With rVV10, we obtain for a 2D form of BiSF (Pnma, no. 62) (layer count 2) an electron affinity of 4.19 eV.
Calculations on tantalum on the molybdenum site (Ta(Mo)) in Mo2Si (I4/mcm, no. 140) (sublattice concentration 1/16) with r²SCAN yield a lattice constant a of 5.942 Å, a lattice constant c of 4.937 Å, a mean distance from the doped site to its 15 nearest neighbours of 2.932 Å and a change in volume per atom of 0.699 %.
Calculations on a neutral Ti-on-Y antisite in Mg6YTi (P4/mmm) (32-atom cell) with r²SCAN yield a mean outward shift of the defect site's first shell of neighbours of -0.091 Å and a largest shift of a host atom of 0.100 Å.
Calculations on the neutral titanium vacancy (V(Ti)) (site 3 of 5) in Sn3InTi12 (Pmmm, no. 47) (supercell of 32 atoms) with PBEsol yield a density of states within about 0.4 eV of the Fermi level of 1.462 states/eV per atom.
Calculations on the neutral antimony vacancy (V(Sb)) (site 1 of 7) in ordered In0.25Ga0.75As0.125Sb0.875 (Cm, no. 8) (supercell of 48 atoms) with optB86b-vdW yield a calculated gap between filled and empty levels of 0.000 eV.
Calculations on Rh2SrSiGe (P4/nmm, no. 129) with PBEsol yield a volume of 17.7 Å³ per atom.
Calculations on AuAg2SiSe4 (I-42m) with PBEsol yield a density of states within about 0.2 eV of the Fermi level of 0.646 states/eV per atom, a shear modulus (Hill average) of 13.90 GPa, a Young's modulus (Hill average) of 38.92 GPa, an elastic constant C11 of 75.24 GPa, an elastic constant C12 of 61.28 GPa and an elastic constant C13 of 58.60 GPa.
Calculations on nitrogen on the oxygen site (N(O)) (6-fold site) in Nb2Ti2BaO6 (Cmmm, no. 65) (sublattice concentration 1/18) with SOGGA11 (remark: doubtful: it includes the strain energy of another functional's geometry) yield a substitution energy of 2.98 eV.
With HSE06, we obtain for MgGeAs2 (I-42d) a lattice constant a of 5.970 Å and a lattice constant c of 11.10 Å.
Calculations on Sn substituting for Te in stannite Cu2ZnSiTe4 (I-42m) (1 in 16) with r²SCAN yield a calculated gap between filled and empty levels of 0.000 eV.
Calculations on SrP3 (C2/m, no. 12) with LAK yield a formation energy of -0.75 eV per atom.
Calculations on a (001) thin film of Sr2NF (~13 Å thick, outermost F replaced by H) with r²SCAN yield an ionization energy of 2.57 eV.
Calculations on the (100) surface of Fe8Co2Si (C2/m) (20.6 Å film) with HISS yield a work function of 4.15 eV.
With HISS, we obtain for neutral antisite titanium on the zirconium sublattice (Ti(Zr)) in a sheet of ordered Zr0.5Ti0.5I2 (supercell of 36 atoms) (remark: doubtful) an ionization energy of 4.52 eV.
Calculations on magnesium on the gold site (Mg(Au)) in α-AuTi (sublattice concentration 1/16) with r2SCAN+SOC (remark: doubtful: it includes the strain energy of another functional's geometry) yield a substitution energy of 0.78 eV.
Calculations on a (110)-oriented surface of Y2MgTe4 (C2/m, no. 12) (12.2 Å thick film) with PBEsol yield an ionization energy of 5.23 eV.
With PBEsol, we obtain for a neutral fluorine interstitial defect (F(i)) in WCuBa2O6 (I4/mmm, no. 139) (supercell of 30 atoms) a density of states within about 0.4 eV of the Fermi level of 0.124 states/eV per atom, a spin polarisation near the Fermi level of -71.84 %, a net spin moment of the cell of 1.995 μB and a largest spin moment on one atom of 0.499 μB.
With AM05, we obtain for a neutral Na vacancy in NaBa3SbO6 (R-3c) (44-atom cell, from the pure elements) (remark: doubtful: it includes the strain energy of another functional's geometry) a formation energy of 3.59 eV.
With HSE06, we obtain for a (11-20)-oriented surface of ordered Hf0.5Ti0.5N (R-3m, no. 166) (4.6 Å thick film) a density of states within about 0.2 eV of the Fermi level of 0.505 states/eV per atom.
Calculations on CuH6N2Br (C2/c, no. 15) with PBEsol+D3(BJ) yield a calculated widest gap near the Fermi level of 2.139 eV and a calculated gap between filled and empty levels of 2.139 eV.
With PBEsol, we obtain for ordered K0.5Na0.5RuO3 (C2/c, no. 15) (remark: not the ground state) a largest spin moment on one atom of 0.452 μB.
With HSE03, we obtain for iridium on the cobalt site (Ir(Co)) (site 1 of 2) in CoBaO3 (R-3m, no. 166) (sublattice concentration 1/6) a net spin moment of the cell of 10 μB and a largest spin moment on one atom of 3.138 μB.
In the lab, bulk Li2ZrO3 (C2/c) shows a smallest direct gap of 5.5 eV (powder, UV-vis diffuse reflectance). With HSE06, we obtain for the (100) surface of Li2ZrO3 (Cmmm) (10.5 Å film) a calculated band gap of 4.25 eV.
Calculations on the (11-20) surface of Al4PAs3 (P3m1) (6.0 Å film) with PBEsol yield a calculated band gap of 0.99 eV.